{"formula": "Ga2AlAs3 (gallium aluminum arsenide)", "sg": "#9", "case": "neutral native Al interstitial, cell size N_atoms = 48", "xc": "HSE06", "calculated width of the largest electronic gap close to E_F [eV]": 0.904, "calculated energy separation between the highest filled and lowest empty states [eV]": 0.000}
{"formula": "GeSb2Te4", "sg": "R3m", "case": "Mg substituting for Ge, 1 in 4", "xc": "HISS", "calculated width of the largest electronic gap close to E_F [eV]": 0.466, "calculated energy separation between the highest filled and lowest empty states [eV]": 0.466}
{"formula": "ordered HfS1.6Se0.4", "sg": "#156", "lab value": "HfS1.6Se0.4 (alloy, P-3m1): band gap 1.73 eV (300 K, optical absorption edge)", "xc": "M08-HX", "calculated width of the largest electronic gap close to E_F [eV]": 3.802, "calculated energy separation between the highest filled and lowest empty states [eV]": 3.802}
{"formula": "K2MnGeF6", "sg": "R-3", "xc": "HSE06", "calculated width of the largest electronic gap close to E_F [eV]": 4.073, "calculated energy separation between the highest filled and lowest empty states [eV]": 4.073, "largest single-site spin moment (m_max) [Bohr magnetons]": 4.434}